Formula  Space group  System  Method  Result  experiment
4H-stannic sulfide  -  +2% uniaxial strain along [11-20], other dimensions held  DD-r2SCANH  computed smallest direct gap 2.781 eV; median energy of the optical transitions 6.852 eV  unstrained SnS2 (P-3m1): smallest direct gap 2.88 eV (optical measurement)
K2TiBr4I2  C2/m  -  M08-HX  computed smallest direct gap 5.132 eV  -
Mg2Cd2SSe2Te  Amm2  -  vdW-DF-C09  computed smallest direct gap 1.088 eV  -
PtS (platinous sulfide)  No. 84  -2% biaxial strain in the (100) plane  HSE06  computed smallest direct gap 1.281 eV; energy relative to the unstrained cell 11.02 meV/atom; mean in-plane stress, positive in tension -5.136 GPa  unstrained PtS (P42/mmc): optical gap 1.4 eV (at an unstated temperature, by diffuse reflectance)
Ba2MgBi2  Cmc21  -  BLYP  computed smallest direct gap 0.567 eV  -
AgGaTe₂ (silver gallium ditelluride)  No. 115  -  B1WC  computed smallest direct gap 0.523 eV; median energy of the optical transitions 4.226 eV  AgGaTe2 (chalcopyrite, I-42d): band gap 1.32 eV (direct)
orthorhombic barium silicide  -  +1.2% biaxial strain in the (100) plane  GW (G₀W₀@r2SCAN)  computed smallest direct gap 1.540 eV  BaSi2 (Pnma): smallest direct gap 1.39 eV (film, 500 nm, 295 K, direct absorption edge from photocurrent spectrum)
Au₂GeSe₃  No. 9  -  sX-LDA  computed smallest direct gap 1.603 eV  -